DFT results

We ran MACE-MPA-0+D3(BJ) (machine-learned potential) on LaYAl2O6 (space group Imm2) and found that its formation energy from the elements is -3.56 eV/atom. We ran revPBE on Co3Pt3Cu2 (space group R3m) and found that its near-Fermi-level density of states (DOS, window half-width ≈ 0.2 eV) is 0.765 states/eV per atom, its DOS spin polarization near E$_{F}$ is -50.93 % and its maximum spin magnetic moment on a single atom is 1.968 Bohr magnetons. When Th2Zn17-type Sm$_{2}$Fe$_{15}$Ga$_{2}$ is calculated with PBE, the formation energy from the elements is -0.03 eV/atom. When BaSrTiZrO6 (space group F-43m) is calculated with PBE (remark: doubtful: it includes the strain energy of another functional's geometry), the formation energy from the elements is -3.17 eV/atom. When α-quartz SiO$_{2}$ (space group P3$_{2}$21) is calculated with PET-OMAD-S (machine-learned potential), the cell volume per atom is 12.9 Å3/atom. In experiments on SiO2 (P3221), the volume is 12.58 Å³/atom (diffraction). When B3 BeTe is calculated with PBEsol, the Poisson's ratio (Voigt–Reuss–Hill average) is 0.225, the longitudinal wave velocity of the polycrystalline aggregate is 4.724 km s⁻¹, the isotropic aggregate V$_{S}$ is 2.815 km s⁻¹ and the Debye temperature (elastic) is 330.6 K. When CdHgTe2 (space group P3m1) (+1.8% shear strain between [11-20] and [1-100]) is calculated with PBE, the avg. NN distance r$_{NN}$ is 2.871 Å, the shortest Hg–X distance (X in the first shell) is 2.873 Å and the longest Hg–X distance (X = first-shell neighbor) is 2.888 Å. When InAlO$_{3}$ (space group C2/m) (at 4 GPa) is calculated with PBE (remark: doubtful), the directionally averaged hole effective mass (harmonic mean) is 3.617 m₀.